Computed values

We ran r2SCAN on iron dioxide (FeO2) (R3) and found that its computed E_g (direct) is 0.09 eV.
When ordered Zr0.5Ti0.5O2 (Cmcm) (no spin) is calculated with r²SCAN+U, the computed E_g (direct) is 3.97 eV. Experiment gives Zr0.5Ti0.5O2 (alloy, Pbcn) a band gap of 3.65 eV (diffuse reflectance at room temperature).
We ran HSE06 on TlCuHfS3 (Cmcm) and found that its computed E_g (direct) is 1.75 eV.
We ran HSE06 on MgAgAs-type ScAuSn and found that its computed E_g (direct) is 1.68 eV.
We ran B3LYP on CuNbF6 (R-3) and found that its computed E_g (direct) is 2.70 eV and its density is 3.11 g/cm^3.
We ran HSE06+D3 on LiAuS2 (C2/m) and found that its computed E_g (direct) is 1.46 eV, its density is 6.03 g/cm^3 and its formation energy ΔE_cp relative to the most competing phases is 94 meV/atom.
When Cu3(NH3)4Br4 (I4/m) is calculated with HSE06, the computed E_g (direct) is 2.51 eV and the density is 3.02 g/cm^3. As measured, Cu3(NH3)4Br4 (I4/mmm) has a density of 3.12 g/cm³ (single crystal, X-ray density, X-ray diffraction).
We ran HSE06 on SrMgF4 (Cmc21) and found that its computed E_g (direct) is 9.15 eV.
When Sm4Ni3WO12 (P-1) is calculated with HSE06 (remark: 4f levels left out), the computed E_g (direct) is 3.15 eV.
We ran r2SCAN on ZnMnCrO4 (P43) and found that its computed E_g (direct) is 0.75 eV.
When K2BeCl4 (Fd-3m) is calculated with r²SCAN+rVV10, the computed E_g (direct) is 5.19 eV.
When K4Si5 (I4) is calculated with HSE06, the computed E_g (direct) is 1.62 eV.
We ran HSE06 on Cs2KSb (F-43m) and found that its computed E_g (direct) is 1.81 eV.
We ran HSE06 on Th2N2S (P-3m1) and found that its computed E_g (direct) is 2.62 eV.
We ran r2SCAN on MgMn2N2 (P42/nmc) and found that its computed E_g (direct) is 1.01 eV.
We ran PBE on caesium hexachloroantimonate (CsSbCl6) (C2/c) (no spin) and found that its computed E_g (direct) is 1.92 eV.
When 2H-niobium(IV) sulfide is calculated with r²SCAN+rVV10, the computed E_g (direct) is 0.28 eV.
When AgAl3Te5 (P21) is calculated with HSE06, the computed E_g (direct) is 2.45 eV.
We ran r2SCAN on Cs3MoO3 (R-3) and found that its computed E_g (direct) is 0.47 eV.
When Lu2O2Se (P-3m1) is calculated with HSE06, the computed E_g (direct) is 3.08 eV, the density is 9.37 g/cm^3 and the formation energy ΔE_cp relative to the most competing phases is -66 meV/atom.
We ran HSE06 on ZnGaSbTe (P1) and found that its computed E_g (direct) is 1.34 eV.
When Nb2RuPdSn2 (I-42d) is calculated with PBE, the computed E_g (direct) is 0.60 eV.
We ran r2SCAN on lithium metastannate (Li2SnO3) (C2/m) and found that its computed E_g (direct) is 4.24 eV.
When LiBC2O6 (C2221) is calculated with HSE06, the computed E_g (direct) is 8.07 eV.